Computed values

Measurements on BaBi6O4(PO4)4 (P-1) find a volume of 13.81 Å³/atom (293 K, diffraction).
Task: estimate the r2SCAN result for BaBi6O4(PO4)4 in P-1, triclinic.
Answer: volume 14 Å³ per atom

In experiments on K2AgTaS4 (Fddd), the volume is 27.69 Å³/atom (diffraction).
Q: What does r2SCAN+rVV10 give for K2AgTaS4 in Fddd?
A: The volume is 27 Å³ per atom.

Q: What does r2SCAN give for orthorhombic MnFeP in Pnma, orthorhombic?
A: The volume is 12 Å³ per atom.

Task: estimate the r2SCAN+U result for BaCr2(P2O7)2 in P-1, triclinic.
Answer: volume 13 Å³ per atom

Q: What does r2SCAN give for Sc2InS4 in Fd-3m, cubic?
A: The volume is 23 Å³ per atom.

Task: estimate the r2SCAN result for Y3ScO6 in Cmc21.
Answer: volume 13 Å³ per atom

When PbI2 (R-3m) is measured, the volume is 41.84 Å³/atom (diffraction).
Task: estimate the r2SCAN+rVV10 result for 6R-PbI2 in R-3m, rhombohedral.
Answer: volume 43 Å³ per atom

Experimentally, AlSb (F-43m) has a volume of 28.86 Å³/atom (diffraction).
Q: What does r2SCAN+rVV10 give for AlSb in F-43m?
A: The volume is 29 Å³ per atom.

Experimentally, K2LaCl5 (Pnma) has a volume of 28.29 Å³/atom (293 K, diffraction).
Q: What does r2SCAN+rVV10 give for K2LaCl5 in Pnma, orthorhombic?
A: The volume is 27 Å³ per atom.

In experiments on NaNpO2(CO3) (Pmn21), the volume is 14.16 Å³/atom (diffraction).
Task: estimate the r2SCAN result for NaNpO2(CO3) in Pmn21, orthorhombic.
Answer: volume 14 Å³ per atom

Q: What does r2SCAN+rVV10 give for RbYbBr3 in Pnma, orthorhombic?
A: The volume is 34 Å³ per atom.

When Na2ZnGeO4 (Pc) is measured, the volume is 13.26 Å³/atom (diffraction).
Task: estimate the r2SCAN result for Na2ZnGeO4 in Pc, monoclinic.
Answer: volume 13 Å³ per atom